AgCu2Sn (space group F-43m), under 8 GPa pressure; GGA-PBEsol; lattice constant a 6.164 Å; density 10.03 g/cm³; mean distance to the nearest neighbour 2.669 Å; shortest distance from Sn to its first shell of neighbours 2.669 Å; longest distance from Sn to its first shell of neighbours 2.669 Å; change in volume -5.774 %
K2Sn2Se5 (space group C2/c), under 4.5 GPa pressure; r2SCAN meta-GGA; lattice constant a 11.15 Å; lattice constant b 7.631 Å; lattice constant c 11.80 Å; density 4.932 g/cm³; mean distance to the nearest neighbour 2.678 Å; shortest distance from K to its first shell of neighbours 3.138 Å
Ba3Ir2NiO9 (space group P63/mmc); PBE+U; lattice constant a 5.797 Å; lattice constant c 14.33 Å [measured: a = 5.764, c = 14.308 Å (6-layer polytype, single crystal, 301 K, single-crystal X-ray diffraction)]
ordered Zr0.5Ti0.5O2 (space group I-4m2), uniaxial [001] strain of +3%; GGA-PBE; lattice constant a 3.882 Å; lattice constant c 10.57 Å; density 4.235 g/cm³; mean distance to the nearest neighbour 2.005 Å; shortest distance from Ti to its first shell of neighbours 1.986 Å; longest distance from Ti to its first shell of neighbours 2.015 Å [measured: unstrained Zr0.5Ti0.5O2 (orthorhombic, Pbcn): density = 5.15 g/cm³ (theoretical density from unit cell)]
NaNiZrF7 (space group Cmcm); PBE+U; lattice constant a 6.559 Å; lattice constant b 10.84 Å; lattice constant c 7.979 Å
ordered PtGe0.375Si0.625 (space group Pm); r2SCAN meta-GGA; lattice constant a 5.665 Å; lattice constant b 7.300 Å; lattice constant c 6.037 Å; density 12.77 g/cm³; mean distance to the nearest neighbour 2.430 Å; β of the conventional cell 90.22 °
CrWVO6 (space group P-421m), +2.4% biaxial strain in the (001) plane; GGA-PBEsol; lattice constant a 4.707 Å; lattice constant c 8.571 Å; density 6.693 g/cm³; mean distance to the nearest neighbour 1.950 Å; shortest distance from W to its first shell of neighbours 1.929 Å; longest distance from W to its first shell of neighbours 1.981 Å
AlB3N4 (space group Pmm2), under 1 GPa pressure; rev-vdW-DF2; lattice constant a 2.643 Å; lattice constant b 6.220 Å; lattice constant c 4.714 Å; density 2.474 g/cm³; mean distance to the nearest neighbour 1.502 Å; shortest distance from N to its first shell of neighbours 1.367 Å
ordered Hf0.5Zr0.5O2 (space group P-4m2), biaxially strained by +1.2% in the (001) plane; GGA-PBE; lattice constant a 3.655 Å; lattice constant c 5.237 Å; density 7.920 g/cm³; mean distance to the nearest neighbour 2.088 Å; shortest distance from Zr to its first shell of neighbours 2.090 Å; longest distance from Zr to its first shell of neighbours 2.090 Å
ordered Ga0.5Al0.5Sb (space group R3m); GGA-PBEsol; lattice constant a 4.343 Å; lattice constant c 21.27 Å; density 4.877 g/cm³; mean distance to the nearest neighbour 2.655 Å; shortest distance from Al to its first shell of neighbours 2.662 Å; longest distance from Al to its first shell of neighbours 2.672 Å
Cu5NiSn2 (space group Amm2); GGA-PBEsol; lattice constant a 4.251 Å; lattice constant b 5.394 Å; lattice constant c 9.473 Å; density 9.384 g/cm³; mean distance to the nearest neighbour 2.573 Å; shortest distance from Cu to its first shell of neighbours 2.525 Å
ZrTiWSi6 (space group P2), biaxially strained by -0.75% in the (001) plane; r2SCAN meta-GGA; lattice constant a 4.739 Å; lattice constant b 6.539 Å; lattice constant c 4.783 Å; density 6.302 g/cm³; mean distance to the nearest neighbour 2.538 Å; shortest distance from W to its first shell of neighbours 2.559 Å